Relaxed structures from a DFT study of interstitial Mo in Al2O3 (R-3c)

They can include metastable forms and reference structures, such as a clean host or a free molecule. Learned potentials proposed many of the starting structures, and made any amorphous part.

A periodic cell (Al32MoO48, charge -2, net moment 2 μB), relaxed in HSE06 with forces of up to 0.22 eV/Å left:
81
Lattice="-4.7595 -8.2436 0 -9.5189 0 0 -4.7595 -2.7479 -8.6638" pbc="T T T"
Al -11.9 -4.087 -8.413
Al -7.138 -4.139 -8.418
Al -14.258 -8.265 -8.276
Al -9.623 -8.166 -8.217
O -8.484 -6.632 -7.856
O -11.42 -8.541 -7.751
O -11.005 -5.496 -7.688
O -13.445 -9.708 -7.553
O -8.624 -9.593 -7.559
O -15.915 -8.361 -7.564
O -6.171 -5.471 -7.554
O -13.536 -4.222 -7.56
O -8.808 -4.229 -7.588
O -6.417 -2.706 -7.57
O -11.2 -2.621 -7.554
O -13.553 -6.748 -7.532
Al -11.863 -6.905 -6.719
Al -7.049 -6.871 -6.722
Al -9.554 -2.793 -6.688
Al -4.777 -2.754 -6.73
O -10.081 -7.439 -6.558
Al -9.5 -5.681 -6.635
Al -11.95 -9.672 -6.333
Al -16.621 -9.635 -6.237
Al -14.259 -5.476 -6.229
O -10.302 -9.775 -5.439
O -14.978 -9.641 -5.4
O -12.593 -8.16 -5.428
O -7.762 -8.15 -5.446
O -15.149 -6.858 -5.398
O -12.649 -5.586 -5.438
O -7.756 -5.638 -5.388
O -5.481 -4.002 -5.395
O -8.061 -2.767 -5.397
O -12.854 -2.714 -5.399
O -10.358 -3.763 -5.348
Al -9.577 -8.143 -5
Al -14.243 -8.21 -4.557
Al -11.967 -4.124 -4.559
Al -7.101 -4.097 -4.538
Mo -9.661 -5.796 -4.342
Al -9.558 -2.689 -4.067
Al -4.766 -2.667 -4.077
Al -11.854 -6.969 -4
Al -7.125 -6.9 -4.022
O -4.032 -1.214 -3.255
O -6.191 -8.264 -3.237
O -13.56 -6.992 -3.247
O -11.374 -5.339 -3.167
O -6.383 -5.348 -3.218
O -3.902 -4.064 -3.225
O -8.546 -4.015 -3.187
O -11.184 -2.826 -3.2
O -6.389 -2.834 -3.212
O -8.794 -1.25 -3.222
O -11.108 -8.274 -3.018
O -8.46 -6.897 -2.792
Al -4.742 -5.508 -2.354
Al -2.403 -1.35 -2.409
Al -7.18 -1.404 -2.345
Al -9.461 -5.44 -2.091
Al -9.542 -8.218 -2.024
Al -14.288 -8.246 -1.908
Al -11.928 -4.102 -1.912
Al -7.113 -4.102 -1.904
O -5.52 -6.781 -1.124
O -12.84 -5.504 -1.097
O -7.878 -2.622 -1.066
O -3.097 -2.591 -1.149
O -10.429 -1.379 -1.06
O -5.681 -1.355 -1.067
O -12.682 -8.353 -0.997
O -7.882 -8.427 -1.029
O -10.259 -6.734 -1.016
O -10.283 -4.193 -1.018
O -5.495 -4.24 -1.043
O -8.075 -5.368 -0.948
Al -4.728 -2.714 -0.396
Al -7.179 -6.918 -0.347
Al -11.942 -6.834 -0.229
Al -9.512 -2.728 -0.198

A periodic cell (Al32MoO48, charge -2), relaxed in HSE06 with forces of up to 0.12 eV/Å left:
81
Lattice="-4.7595 -8.2436 0 -9.5189 0 0 -4.7595 -2.7479 -8.6638" pbc="T T T"
Al -11.898 -4.097 -8.405
Al -7.139 -4.143 -8.415
Al -14.252 -8.272 -8.267
Al -9.624 -8.185 -8.248
O -8.47 -6.632 -7.852
O -11.453 -8.534 -7.762
O -10.997 -5.496 -7.661
O -8.62 -9.603 -7.56
O -6.156 -5.47 -7.559
O -13.534 -4.219 -7.561
O -8.808 -4.244 -7.577
O -6.418 -2.705 -7.569
O -13.458 -9.72 -7.546
O -15.913 -8.368 -7.55
O -13.541 -6.751 -7.542
O -11.207 -2.631 -7.537
Al -11.857 -6.905 -6.709
Al -7.041 -6.864 -6.725
Al -9.561 -2.814 -6.689
Al -4.774 -2.746 -6.72
O -10.071 -7.481 -6.598
Al -9.492 -5.738 -6.598
Al -11.952 -9.664 -6.329
Al -16.639 -9.62 -6.222
Al -14.258 -5.472 -6.229
O -14.99 -9.672 -5.382
O -10.297 -9.745 -5.427
O -12.58 -8.153 -5.43
O -7.789 -8.126 -5.422
O -15.133 -6.875 -5.404
O -12.667 -5.578 -5.419
O -7.692 -5.614 -5.41
O -5.474 -3.985 -5.397
O -10.361 -3.843 -5.351
O -8.075 -2.767 -5.4
O -12.848 -2.71 -5.39
Al -9.618 -8.044 -4.991
Al -14.217 -8.21 -4.553
Al -7.097 -4.088 -4.551
Al -11.981 -4.124 -4.541
Mo -9.605 -5.623 -4.338
Al -9.56 -2.688 -4.067
Al -4.768 -2.649 -4.075
Al -11.79 -6.897 -3.999
Al -7.12 -6.885 -4.048
O -6.184 -8.245 -3.234
O -13.534 -6.981 -3.239
O -6.394 -5.358 -3.212
O -3.909 -4.058 -3.215
O -8.557 -4.015 -3.198
O -11.181 -2.82 -3.204
O -6.396 -2.839 -3.217
O -8.792 -1.247 -3.222
O -4.023 -1.233 -3.238
O -11.075 -8.285 -3.072
O -11.362 -5.303 -3.124
O -8.57 -6.949 -2.942
Al -4.741 -5.503 -2.361
Al -7.172 -1.397 -2.356
Al -2.394 -1.343 -2.415
Al -9.534 -5.503 -2.087
Al -9.545 -8.253 -2.026
Al -14.277 -8.241 -1.911
Al -11.935 -4.086 -1.889
Al -7.13 -4.118 -1.909
O -7.885 -8.402 -1.053
O -5.51 -6.778 -1.11
O -12.849 -5.502 -1.081
O -7.877 -2.632 -1.065
O -3.096 -2.577 -1.135
O -10.427 -1.372 -1.064
O -5.687 -1.365 -1.065
O -12.666 -8.358 -1.012
O -10.272 -6.772 -1.009
O -8.096 -5.434 -1.004
O -10.284 -4.208 -1.007
O -5.506 -4.238 -1.036
Al -4.73 -2.716 -0.365
Al -7.17 -6.929 -0.334
Al -11.948 -6.844 -0.215
Al -9.51 -2.733 -0.201

A periodic cell (Al32MoO48, charge -3, net moment 1 μB), relaxed in HSE06 with forces of up to 0.22 eV/Å left:
81
Lattice="-4.7595 -8.2436 0 -9.5189 0 0 -4.7595 -2.7479 -8.6638" pbc="T T T"
Al -11.9 -4.102 -8.411
Al -14.275 -8.249 -8.252
Al -9.658 -8.216 -8.264
Al -7.125 -4.145 -8.344
O -11.445 -8.62 -7.855
O -8.503 -6.67 -7.848
O -11.013 -5.516 -7.665
O -13.481 -9.71 -7.565
O -8.629 -9.616 -7.581
O -15.928 -8.365 -7.565
O -6.147 -5.489 -7.57
O -8.843 -4.272 -7.578
O -13.522 -4.226 -7.551
O -13.555 -6.738 -7.521
O -6.383 -2.775 -7.47
O -11.208 -2.64 -7.541
Al -11.88 -6.936 -6.744
Al -7.048 -6.862 -6.704
Al -9.549 -2.815 -6.701
Al -4.759 -2.756 -6.701
O -10.134 -7.51 -6.6
Al -9.503 -5.761 -6.604
Al -11.929 -9.688 -6.399
Al -16.619 -9.633 -6.244
Al -14.251 -5.475 -6.218
O -12.577 -8.157 -5.46
O -7.764 -8.159 -5.485
O -7.725 -5.52 -5.542
O -14.985 -9.659 -5.395
O -10.272 -9.74 -5.411
O -15.147 -6.853 -5.42
O -12.641 -5.583 -5.419
O -5.44 -3.996 -5.364
O -10.338 -3.828 -5.353
O -12.831 -2.708 -5.39
O -8.069 -2.745 -5.413
Al -9.57 -8.038 -4.992
Al -14.248 -8.181 -4.573
Al -7.094 -4.088 -4.581
Al -11.961 -4.116 -4.547
Mo -9.555 -5.647 -4.334
Al -9.554 -2.666 -4.086
Al -4.76 -2.634 -4.068
Al -11.774 -6.898 -4.013
Al -7.307 -6.904 -3.947
O -13.533 -6.976 -3.269
O -6.206 -8.259 -3.246
O -11.338 -5.296 -3.154
O -6.412 -5.333 -3.237
O -3.897 -4.059 -3.226
O -8.551 -3.979 -3.225
O -11.176 -2.819 -3.214
O -6.391 -2.814 -3.217
O -8.794 -1.229 -3.238
O -4.007 -1.226 -3.198
O -11.093 -8.274 -3.048
O -8.278 -6.956 -2.396
Al -4.756 -5.5 -2.395
Al -7.184 -1.379 -2.357
Al -2.381 -1.368 -2.359
Al -9.504 -5.516 -2.073
Al -9.544 -8.246 -2.004
Al -14.286 -8.244 -1.934
Al -11.934 -4.11 -1.9
Al -7.134 -4.062 -1.935
O -5.531 -6.778 -1.172
O -12.861 -5.519 -1.109
O -5.509 -4.232 -1.061
O -7.883 -2.595 -1.074
O -3.085 -2.634 -1.13
O -10.401 -1.384 -1.07
O -5.69 -1.366 -1.058
O -12.679 -8.349 -1.014
O -10.293 -6.758 -0.986
O -10.309 -4.205 -1.015
O -8.133 -5.222 -0.924
O -3.099 -0.298 -0.913
Al -7.287 -6.853 -0.611
Al -4.714 -2.724 -0.373
Al -11.964 -6.839 -0.221
Al -9.514 -2.737 -0.206

A periodic cell (Al32MoO48, charge -4), relaxed in HSE06 with forces of up to 0.33 eV/Å left:
81
Lattice="-4.7595 -8.2436 0 -9.5189 0 0 -4.7595 -2.7479 -8.6638" pbc="T T T"
Mo -16.61 -6.951 -8.601
Al -9.58 -8.299 -8.419
Al -11.972 -4.07 -8.396
Al -7.134 -4.073 -8.381
Al -14.544 -8.13 -7.98
O -13.371 -9.617 -7.572
O -11.222 -8.332 -7.576
O -9.031 -6.738 -7.615
O -11.041 -5.427 -7.571
O -6.403 -2.578 -7.599
O -8.651 -9.607 -7.53
O -13.473 -6.684 -7.46
O -8.805 -4.225 -7.546
O -13.53 -4.144 -7.512
O -11.131 -2.606 -7.508
O -6.273 -5.3 -7.35
Al -11.868 -6.829 -6.716
Al -4.764 -2.701 -6.731
Al -9.476 -2.79 -6.59
Al -6.847 -6.977 -6.352
Al -16.607 -9.596 -6.272
Al -11.89 -9.604 -6.277
O -15.187 -8.407 -6.336
Al -9.467 -5.547 -6.262
Al -14.22 -5.4 -6.301
O -7.906 -2.789 -5.517
O -10.239 -9.686 -5.411
O -12.626 -8.149 -5.377
O -10.446 -6.897 -5.426
O -7.848 -5.689 -5.392
O -12.603 -5.591 -5.392
O -10.221 -4.161 -5.388
O -5.418 -3.931 -5.387
O -12.827 -2.71 -5.438
O -7.855 -8.164 -5.299
O -15.097 -6.56 -5.114
O -10.117 -1.86 -5.127
Al -14.349 -8.357 -4.691
Al -11.893 -4.093 -4.685
Al -7.06 -4.13 -4.684
Al -9.522 -8.222 -4.555
Al -11.944 -6.892 -4.079
Al -4.728 -2.727 -4.079
Al -7.117 -6.795 -3.925
Al -9.529 -2.884 -3.766
O -8.318 -4.224 -3.472
O -11.445 -2.732 -3.396
O -10.995 -8.266 -3.283
O -11.161 -5.424 -3.313
O -3.839 -4.141 -3.266
O -6.212 -8.244 -3.247
O -13.52 -7.005 -3.174
O -8.787 -6.974 -3.241
O -6.335 -5.361 -3.178
O -6.339 -2.799 -3.229
O -8.77 -1.28 -3.16
O -4.065 -1.23 -3.226
Al -4.737 -5.487 -2.393
Al -7.134 -1.369 -2.369
Al -2.418 -1.323 -2.369
Al -9.522 -5.515 -2.281
Al -11.704 -4.065 -2.196
O -9.87 -3.69 -2.15
Al -7.121 -4.108 -1.993
Al -9.531 -8.282 -1.943
Al -14.269 -8.226 -1.909
O -10.264 -6.88 -1.237
O -7.894 -8.302 -1.089
O -5.591 -6.784 -1.07
O -13.021 -5.616 -1.083
O -8.054 -5.442 -1.145
O -5.528 -4.204 -1.095
O -7.854 -2.631 -1.069
O -3.229 -2.485 -1.056
O -10.481 -1.34 -1.079
O -5.717 -1.348 -1.062
O -12.625 -8.331 -1.032
Al -9.657 -3.021 -0.521
Al -11.809 -6.76 -0.296
Al -7.254 -6.799 -0.242
Al -4.861 -2.726 -0.217

A periodic cell (Al32MoO48, charge +6), relaxed in DD-RSH-CAM with forces of up to 0.16 eV/Å left:
81
Lattice="-4.7595 -8.2436 0 -9.5189 0 0 -4.7595 -2.7479 -8.6638" pbc="T T T"
Al -9.572 -8.333 -8.523
Al -11.961 -4.081 -8.523
Al -7.084 -4.138 -8.524
Al -14.299 -8.264 -8.268
O -8.606 -9.63 -7.62
O -11.164 -8.34 -7.568
O -8.698 -6.881 -7.589
O -11.143 -5.564 -7.59
O -6.28 -5.513 -7.569
O -13.567 -4.268 -7.619
O -8.778 -4.105 -7.591
O -11.172 -2.696 -7.569
O -6.443 -2.651 -7.62
O -13.342 -9.605 -7.532
O -15.937 -8.422 -7.531
O -13.616 -6.765 -7.531
Mo -9.54 -5.515 -6.928
Al -4.779 -2.769 -6.882
Al -12.052 -6.99 -6.696
Al -7.008 -6.957 -6.696
Al -9.558 -2.602 -6.697
Al -11.894 -9.663 -6.264
Al -16.711 -9.648 -6.263
Al -14.291 -5.484 -6.263
O -10.254 -9.754 -5.459
O -10.326 -6.795 -5.456
O -8.041 -5.562 -5.458
O -10.252 -4.203 -5.458
O -5.515 -4.02 -5.459
O -12.85 -2.782 -5.459
O -15.041 -9.782 -5.388
O -12.616 -8.152 -5.388
O -7.883 -8.144 -5.367
O -15.24 -6.864 -5.388
O -12.64 -5.641 -5.367
O -8.095 -2.771 -5.368
Al -14.298 -8.265 -4.565
Al -9.546 -8.334 -4.598
Al -11.975 -4.104 -4.598
Al -7.098 -4.116 -4.598
Al -9.54 -5.518 -4.372
Al -4.78 -2.77 -4.324
Al -7.088 -6.954 -4.036
Al -12.009 -6.922 -4.037
Al -9.52 -2.675 -4.036
O -10.953 -8.227 -3.295
O -8.832 -6.865 -3.298
O -11.061 -5.453 -3.298
O -6.486 -5.386 -3.294
O -8.723 -4.231 -3.301
O -11.178 -2.938 -3.295
O -6.216 -8.295 -3.249
O -13.605 -7.004 -3.249
O -3.917 -4.059 -3.193
O -6.326 -2.871 -3.192
O -4.094 -1.377 -3.192
O -8.794 -1.25 -3.249
Al -4.817 -5.559 -2.444
Al -2.345 -1.409 -2.445
Al -7.176 -1.343 -2.444
Al -9.538 -5.519 -2.052
Al -14.298 -8.265 -1.908
Al -9.564 -8.229 -1.881
Al -7.179 -4.185 -1.882
Al -11.872 -4.142 -1.883
Al -4.779 -2.77 -1.795
O -5.504 -4.276 -1.161
O -3.111 -2.646 -1.161
O -5.721 -1.389 -1.16
O -12.632 -8.362 -1.108
O -7.898 -8.37 -1.122
O -5.53 -6.776 -1.109
O -12.828 -5.514 -1.121
O -7.891 -2.673 -1.123
O -10.454 -1.417 -1.109
O -10.257 -6.791 -1.012
O -8.078 -5.504 -1.012
O -10.28 -4.262 -1.012
Al -11.933 -6.878 -0.236
Al -7.164 -6.911 -0.236
Al -9.519 -2.765 -0.236

A periodic cell (Al32MoO48, charge +5, net moment 1 μB), relaxed in DD-RSH-CAM with forces of up to 0.40 eV/Å left:
81
Lattice="-4.7595 -8.2436 0 -9.5189 0 0 -4.7595 -2.7479 -8.6638" pbc="T T T"
Al -14.258 -8.2 -8.433
Al -11.928 -4.062 -8.422
Al -7.079 -4.079 -8.423
O -13.295 -9.534 -7.561
O -15.923 -8.377 -7.564
O -13.591 -6.723 -7.567
O -10.927 -5.523 -7.556
O -13.537 -4.23 -7.557
O -8.807 -4.138 -7.573
O -8.71 -9.511 -7.539
O -11.009 -8.25 -7.529
O -8.763 -6.889 -7.525
O -6.223 -5.449 -7.544
O -11.19 -2.592 -7.547
O -6.399 -2.572 -7.541
Al -6.983 -6.89 -6.79
Al -12.025 -6.855 -6.738
Al -4.759 -2.807 -6.743
Al -9.514 -2.58 -6.737
Al -9.506 -8.266 -6.471
Al -16.603 -9.653 -6.208
Al -11.944 -9.632 -6.212
Al -14.282 -5.453 -6.232
Mo -9.47 -5.364 -6.239
O -14.984 -9.696 -5.392
O -10.224 -9.56 -5.397
O -7.99 -8.164 -5.422
O -12.593 -8.099 -5.414
O -10.319 -6.964 -5.381
O -15.25 -6.853 -5.399
O -12.587 -5.609 -5.414
O -7.898 -5.584 -5.417
O -10.314 -3.933 -5.42
O -5.49 -3.941 -5.397
O -12.848 -2.71 -5.405
O -8.089 -2.73 -5.393
Al -14.261 -8.215 -4.558
Al -11.943 -4.094 -4.522
Al -7.099 -3.996 -4.492
Al -9.497 -8.232 -4.154
Al -4.723 -2.722 -4.054
Al -11.923 -6.853 -4.026
Al -7.078 -6.855 -3.991
Al -9.507 -2.664 -3.998
O -13.57 -6.962 -3.279
O -11.137 -5.368 -3.272
O -6.419 -5.317 -3.288
O -3.814 -4.096 -3.266
O -6.215 -8.243 -3.247
O -8.725 -6.942 -3.17
O -8.582 -4.077 -3.246
O -11.168 -2.841 -3.231
O -6.387 -2.787 -3.244
O -8.771 -1.203 -3.22
O -10.973 -8.176 -3.138
O -4.032 -1.267 -3.135
Al -4.757 -5.466 -2.579
Al -9.503 -5.446 -2.382
Al -2.349 -1.363 -2.374
Al -7.144 -1.333 -2.373
Al -14.27 -8.231 -1.914
Al -11.859 -4.099 -1.915
Al -7.159 -4.08 -1.899
Al -9.501 -8.204 -1.713
O -5.524 -6.73 -1.153
O -12.795 -5.496 -1.136
O -10.23 -4.213 -1.07
O -5.464 -4.187 -1.15
O -7.844 -2.592 -1.057
O -10.436 -1.349 -1.058
O -7.846 -8.354 -1.019
O -12.636 -8.303 -1.032
O -10.207 -6.708 -1.03
O -8.023 -5.453 -1.043
O -3.092 -2.635 -1.037
O -5.701 -1.323 -1.014
Al -4.765 -2.704 -0.406
Al -7.139 -6.865 -0.251
Al -11.851 -6.83 -0.256
Al -9.502 -2.723 -0.248
Al -4.755 -5.493 -0.123

A periodic cell (Al32MoO48, charge +4, net moment 2 μB), relaxed in DD-RSH-CAM:
81
Lattice="-4.7595 -8.2436 0 -9.5189 0 0 -4.7595 -2.7479 -8.6638" pbc="T T T"
Al -14.267 -8.196 -8.421
Al -11.923 -4.067 -8.424
Al -7.095 -4.078 -8.413
O -13.299 -9.54 -7.564
O -15.936 -8.353 -7.552
O -13.58 -6.721 -7.572
O -10.967 -5.518 -7.592
O -6.205 -5.449 -7.559
O -13.533 -4.226 -7.562
O -8.791 -4.132 -7.618
O -11.191 -2.582 -7.553
O -8.711 -9.505 -7.539
O -11.009 -8.258 -7.532
O -8.783 -6.893 -7.513
O -6.396 -2.569 -7.544
Al -7.003 -6.847 -6.751
Al -12.006 -6.849 -6.744
Al -4.755 -2.806 -6.74
Al -9.508 -2.618 -6.749
Al -9.51 -8.266 -6.46
Al -16.593 -9.641 -6.206
Al -11.95 -9.64 -6.212
Al -14.268 -5.46 -6.239
Mo -9.517 -5.378 -6.213
O -14.976 -9.688 -5.398
O -10.224 -9.587 -5.405
O -7.996 -8.177 -5.412
O -12.603 -8.111 -5.42
O -15.21 -6.86 -5.405
O -12.575 -5.611 -5.417
O -7.784 -5.619 -5.385
O -5.472 -3.95 -5.401
O -10.322 -3.892 -5.393
O -12.842 -2.707 -5.408
O -8.084 -2.744 -5.405
O -10.348 -7.037 -5.342
Al -14.262 -8.214 -4.56
Al -11.938 -4.089 -4.523
Al -7.105 -4.049 -4.528
Al -9.503 -8.233 -4.148
Al -4.734 -2.728 -4.058
Al -11.906 -6.863 -4.043
Al -7.096 -6.828 -4.02
Al -9.51 -2.677 -4.02
O -6.221 -8.228 -3.253
O -13.554 -6.965 -3.277
O -11.135 -5.367 -3.272
O -6.402 -5.319 -3.268
O -8.586 -4.091 -3.253
O -3.812 -4.096 -3.268
O -6.395 -2.796 -3.256
O -8.736 -6.948 -3.153
O -11.169 -2.831 -3.223
O -8.778 -1.209 -3.226
O -10.98 -8.188 -3.128
O -4.038 -1.272 -3.137
Al -4.746 -5.47 -2.571
Al -9.504 -5.444 -2.377
Al -2.353 -1.35 -2.372
Al -7.148 -1.343 -2.374
Al -14.271 -8.224 -1.919
Al -11.863 -4.083 -1.914
Al -7.146 -4.078 -1.918
Al -9.509 -8.198 -1.714
O -5.515 -6.718 -1.147
O -12.794 -5.488 -1.136
O -10.232 -4.211 -1.07
O -5.456 -4.167 -1.143
O -7.854 -2.595 -1.072
O -10.438 -1.337 -1.063
O -12.644 -8.3 -1.031
O -7.845 -8.343 -1.031
O -10.216 -6.703 -1.019
O -8.024 -5.446 -1.042
O -3.097 -2.63 -1.035
O -5.711 -1.321 -1.028
Al -7.135 -6.858 -0.252
Al -9.51 -2.716 -0.25
Al -4.766 -2.674 -0.346
Al -11.864 -6.826 -0.244
Al -4.753 -5.467 -0.118

A periodic cell (Al32MoO48, charge +3, net moment 3 μB), relaxed in DD-RSH-CAM with forces of up to 0.11 eV/Å left:
81
Lattice="-4.7595 -8.2436 0 -9.5189 0 0 -4.7595 -2.7479 -8.6638" pbc="T T T"
Al -14.273 -8.202 -8.411
Al -11.934 -4.073 -8.421
Al -7.113 -4.082 -8.411
O -13.309 -9.551 -7.56
O -13.585 -6.721 -7.576
O -11.038 -5.498 -7.643
O -6.207 -5.45 -7.561
O -13.549 -4.22 -7.566
O -8.793 -4.124 -7.641
O -11.201 -2.575 -7.559
O -8.715 -9.514 -7.542
O -15.941 -8.344 -7.548
O -11.014 -8.26 -7.535
O -8.767 -6.937 -7.533
O -6.401 -2.572 -7.547
Al -11.997 -6.823 -6.764
Al -7.013 -6.83 -6.718
Al -4.762 -2.802 -6.735
Al -9.521 -2.66 -6.719
Al -9.511 -8.268 -6.46
Al -16.588 -9.637 -6.208
Al -11.96 -9.636 -6.215
Al -14.265 -5.462 -6.238
Mo -9.508 -5.424 -6.242
O -14.977 -9.658 -5.403
O -10.226 -9.6 -5.414
O -7.998 -8.183 -5.411
O -12.605 -8.106 -5.426
O -15.176 -6.867 -5.404
O -12.569 -5.606 -5.421
O -5.463 -3.953 -5.398
O -10.309 -3.813 -5.359
O -12.843 -2.701 -5.409
O -8.066 -2.739 -5.4
O -10.359 -7.072 -5.332
O -7.703 -5.627 -5.342
Al -14.254 -8.215 -4.562
Al -11.902 -4.078 -4.546
Al -7.112 -4.072 -4.537
Al -9.5 -8.231 -4.15
Al -11.893 -6.862 -4.061
Al -4.731 -2.735 -4.061
Al -7.087 -6.804 -4.016
Al -9.521 -2.702 -4.041
O -13.542 -6.966 -3.275
O -11.13 -5.366 -3.273
O -3.799 -4.097 -3.275
O -6.391 -2.799 -3.257
O -6.222 -8.216 -3.247
O -6.38 -5.318 -3.237
O -8.575 -4.096 -3.24
O -11.173 -2.818 -3.201
O -8.785 -1.214 -3.232
O -10.981 -8.192 -3.128
O -8.736 -6.95 -3.146
O -4.039 -1.273 -3.141
Al -4.726 -5.468 -2.564
Al -9.503 -5.442 -2.381
Al -7.153 -1.35 -2.379
Al -2.357 -1.343 -2.368
Al -14.274 -8.225 -1.922
Al -11.868 -4.074 -1.921
Al -7.141 -4.08 -1.92
Al -9.515 -8.199 -1.714
O -5.51 -6.722 -1.136
O -12.791 -5.493 -1.146
O -10.238 -4.213 -1.07
O -5.451 -4.165 -1.141
O -7.874 -2.592 -1.091
O -10.445 -1.334 -1.06
O -12.651 -8.301 -1.032
O -7.846 -8.336 -1.039
O -10.221 -6.703 -1.018
O -8.024 -5.447 -1.034
O -3.112 -2.63 -1.031
O -5.72 -1.318 -1.039
Al -9.519 -2.718 -0.251
Al -4.79 -2.666 -0.311
Al -7.136 -6.858 -0.244
Al -11.867 -6.829 -0.237
Al -4.745 -5.46 -0.116

A periodic cell (Al32MoO48, charge +2, net moment 2 μB), relaxed in DD-RSH-CAM with forces of up to 0.21 eV/Å left:
81
Lattice="-4.7595 -8.2436 0 -9.5189 0 0 -4.7595 -2.7479 -8.6638" pbc="T T T"
Al -9.535 -8.263 -8.434
Al -11.925 -4.111 -8.433
Al -7.134 -4.117 -8.433
Al -14.29 -8.243 -8.242
O -13.355 -9.619 -7.55
O -8.608 -9.614 -7.578
O -11.18 -8.36 -7.574
O -8.773 -6.755 -7.638
O -11.001 -5.524 -7.637
O -6.225 -5.493 -7.575
O -13.557 -4.237 -7.577
O -8.818 -4.207 -7.637
O -11.188 -2.635 -7.574
O -6.427 -2.637 -7.578
O -15.949 -8.366 -7.549
O -13.567 -6.745 -7.549
Al -4.771 -2.749 -6.75
Al -11.927 -6.888 -6.74
Al -7.127 -6.877 -6.741
Al -9.537 -2.724 -6.741
Al -9.53 -5.494 -6.624
Al -16.68 -9.614 -6.253
Al -11.91 -9.629 -6.253
Al -14.282 -5.491 -6.252
O -10.273 -9.766 -5.414
O -15.02 -9.715 -5.411
O -12.654 -8.143 -5.411
O -7.879 -8.115 -5.411
O -10.47 -6.974 -5.43
O -15.198 -6.878 -5.41
O -12.623 -5.622 -5.41
O -7.783 -5.573 -5.434
O -5.465 -4.008 -5.414
O -10.341 -3.947 -5.434
O -8.091 -2.756 -5.413
O -12.856 -2.72 -5.414
Al -9.518 -8.353 -4.577
Al -14.29 -8.245 -4.569
Al -12.01 -4.08 -4.578
Al -7.066 -4.056 -4.577
Mo -9.531 -5.497 -4.33
Al -11.995 -6.938 -4.081
Al -7.051 -6.912 -4.081
Al -4.771 -2.749 -4.089
Al -9.545 -2.641 -4.082
O -6.207 -8.273 -3.244
O -10.971 -8.239 -3.245
O -13.596 -6.987 -3.244
O -8.723 -7.043 -3.223
O -11.272 -5.424 -3.22
O -6.438 -5.372 -3.246
O -3.861 -4.117 -3.248
O -8.591 -4.021 -3.229
O -11.183 -2.879 -3.246
O -6.408 -2.851 -3.247
O -4.043 -1.278 -3.247
O -8.789 -1.229 -3.244
Al -4.779 -5.504 -2.406
Al -7.153 -1.367 -2.405
Al -2.382 -1.38 -2.405
Al -9.536 -5.505 -2.038
Al -9.526 -8.272 -1.917
Al -14.291 -8.245 -1.908
Al -11.934 -4.117 -1.917
Al -7.136 -4.108 -1.918
O -12.635 -8.358 -1.08
O -7.875 -8.36 -1.084
O -5.505 -6.758 -1.081
O -12.836 -5.502 -1.083
O -5.495 -4.25 -1.11
O -7.883 -2.636 -1.085
O -3.114 -2.629 -1.11
O -10.454 -1.381 -1.08
O -5.708 -1.376 -1.108
O -10.245 -6.789 -1.02
O -8.063 -5.472 -1.022
O -10.288 -4.241 -1.02
Al -4.772 -2.752 -0.418
Al -11.929 -6.879 -0.224
Al -7.138 -6.884 -0.226
Al -9.528 -2.732 -0.225

A periodic cell (Al32MoO48, charge +1, net moment 1 μB), relaxed in DD-RSH-CAM with forces of up to 0.27 eV/Å left:
81
Lattice="-4.7595 -8.2436 0 -9.5189 0 0 -4.7595 -2.7479 -8.6638" pbc="T T T"
Al -9.537 -8.257 -8.43
Al -11.922 -4.11 -8.431
Al -7.132 -4.119 -8.435
Al -14.291 -8.239 -8.265
O -13.358 -9.617 -7.559
O -8.613 -9.612 -7.576
O -15.951 -8.358 -7.555
O -11.184 -8.364 -7.582
O -13.559 -6.746 -7.555
O -8.783 -6.745 -7.629
O -10.997 -5.515 -7.627
O -6.215 -5.496 -7.587
O -13.556 -4.234 -7.577
O -8.813 -4.201 -7.636
O -11.193 -2.623 -7.584
O -6.424 -2.638 -7.579
Al -11.918 -6.889 -6.727
Al -7.129 -6.87 -6.731
Al -9.543 -2.716 -6.737
Al -4.771 -2.749 -6.741
Al -9.526 -5.465 -6.586
Al -11.908 -9.623 -6.251
Al -16.681 -9.613 -6.246
Al -14.282 -5.493 -6.249
O -7.735 -5.59 -5.46
O -10.354 -3.885 -5.465
O -10.269 -9.765 -5.412
O -15.021 -9.694 -5.414
O -12.662 -8.149 -5.411
O -7.882 -8.121 -5.413
O -10.503 -7.014 -5.437
O -15.187 -6.881 -5.411
O -12.626 -5.621 -5.416
O -5.474 -4.008 -5.416
O -12.854 -2.728 -5.414
O -8.085 -2.746 -5.424
Al -9.523 -8.332 -4.561
Al -14.291 -8.238 -4.565
Al -11.975 -4.099 -4.58
Al -7.096 -4.069 -4.581
Mo -9.531 -5.497 -4.328
Al -11.966 -6.926 -4.077
Al -7.087 -6.895 -4.078
Al -4.771 -2.757 -4.093
Al -9.539 -2.663 -4.097
O -6.208 -8.266 -3.244
O -10.977 -8.249 -3.234
O -8.708 -7.109 -3.193
O -13.588 -6.986 -3.242
O -11.326 -5.405 -3.198
O -6.436 -5.373 -3.242
O -3.875 -4.114 -3.247
O -8.56 -3.981 -3.221
O -11.18 -2.874 -3.245
O -6.4 -2.846 -3.248
O -4.041 -1.301 -3.244
O -8.793 -1.23 -3.246
Al -4.78 -5.502 -2.409
Al -7.154 -1.372 -2.408
Al -2.38 -1.382 -2.412
Al -9.536 -5.53 -2.073
Al -9.519 -8.279 -1.921
Al -14.291 -8.245 -1.917
Al -11.933 -4.125 -1.927
Al -7.145 -4.106 -1.931
O -12.639 -8.357 -1.079
O -7.869 -8.372 -1.074
O -5.506 -6.761 -1.081
O -12.847 -5.499 -1.071
O -5.503 -4.248 -1.103
O -7.878 -2.631 -1.077
O -3.111 -2.637 -1.103
O -10.45 -1.383 -1.083
O -5.704 -1.378 -1.099
O -10.249 -6.794 -1.023
O -8.066 -5.48 -1.031
O -10.279 -4.25 -1.029
Al -4.771 -2.756 -0.393
Al -11.93 -6.876 -0.223
Al -7.14 -6.885 -0.227
Al -9.525 -2.738 -0.228
